Calculated properties

HSE gives AlN (space group R3m) (at 2.5 GPa) a calculated minimum direct band gap of 5.707 eV. In experiments on AlN (F-43m), the smallest direct gap is 5.93 eV (film, spectroscopic ellipsometry).

HSE predicts that orthorhombic HgSTeZn (space group I212121) has a calculated minimum direct band gap of 1.188 eV.

TASK gives wurtzite ZnTe (space group P63mc) (+0.75% uniaxial strain along [11-20]) a calculated minimum direct band gap of 2.621 eV. Measurements on ZnTe (P63mc) find a band gap of 2.3 eV (nanostructure, micro-photoluminescence of single nanowires at room temperature).

HSE gives rhombohedral AlAs4In4Sb (space group R3m) (applied [1-100]–[11-20] shear of +1.5%) a calculated minimum direct band gap of 0.469 eV, an elastic strain energy of 0.681 meV per atom and a stress in shear of 0.509 GPa.

B1WC gives tetragonal NaPPtS4 (space group I4/mcm) (at 1 GPa) a calculated minimum direct band gap of 2.798 eV.

HSE predicts that cubic aluminum vanadate (AlVO4) (space group F-43m) (at 6 GPa) has a calculated minimum direct band gap of 5.479 eV.

WC gives orthorhombic Mg2OS (space group Cmmm) (applied [010]–[100] shear of +1.8%) a calculated minimum direct band gap of 2.012 eV.

PBEsol+D3 gives trigonal silver dicyanamide (AgC2N3) (applied [0001]–[11-20] shear of +4.5%) a calculated minimum direct band gap of 3.219 eV.

DD-RSH-CAM predicts that β-beryllium oxide has a calculated minimum direct band gap of 11.36 eV. Experimentally, BeO (wurtzite, P63mc) has a band gap of 10.6 eV.

HSE gives Ag2HgSnS2Se2 (space group Fmm2) (-2.4% biaxial strain in the (001) plane) a calculated minimum direct band gap of 0.678 eV, an elastic strain energy of 5.005 meV per atom and an average in-plane stress (tensile positive) of -1.233 GPa.

RS-DDH predicts that orthorhombic AuCsMgTe2 (space group Cmme) ((010) biaxial strain, ε = -1.5%) has a calculated minimum direct band gap of 3.495 eV.

r²SCAN0 gives rhombohedral Na2O6SeSi (space group R3) (+2.25% biaxial strain in (11-20), no Poisson relaxation) a calculated minimum direct band gap of 6.436 eV, an elastic strain energy of 8.554 meV per atom and an average in-plane stress (tensile positive) of 5.609 GPa.